Calculated properties

compound, space group, case, method, result, experiment
In3GaSe4, R3m, -, LDA, effective mass of electrons 0.08 m_e, -
SnPbAs2, R3m, +2.4% shear strain between [11-20] and [1-100], HSE06, DOS near EF (about ±0.2 eV) 0.383 states/eV per atom; mean Fermi speed 8.377 10⁵ m/s, -
B1 In4 N1 P4, R3m, -, r2SCAN, atomic volume 20.7 Å³/atom, -
Ag1 Co3 Cu4, Pmm2, -, PBEsol, atomic volume 11.7 Å³/atom, -
Cl2 Hg1 S1 Sb2 Se1, Cm, -, WC, calculated bandgap energy 0.78 eV, -
Ag2 La1 Zn1, C2/c, -, HSE06, DOS near EF (about ±0.2 eV) 0.386 states/eV per atom, -
Mo1 Nb2 S8 Ta1, Pmm2, P = 1.5 GPa, r²SCAN+D3(BJ), DOS near EF (about ±0.4 eV) 0.535 states/eV per atom, -
Sb4 Te3, R3̄m, -2.25% isotropic strain within the (0001) plane, r²SCAN+D3(BJ), atomic volume 31.6 Å³/atom, "unstrained Sb4 Te3 (R-3m): volume = 31.50 Å³/atom (293 K, diffraction)"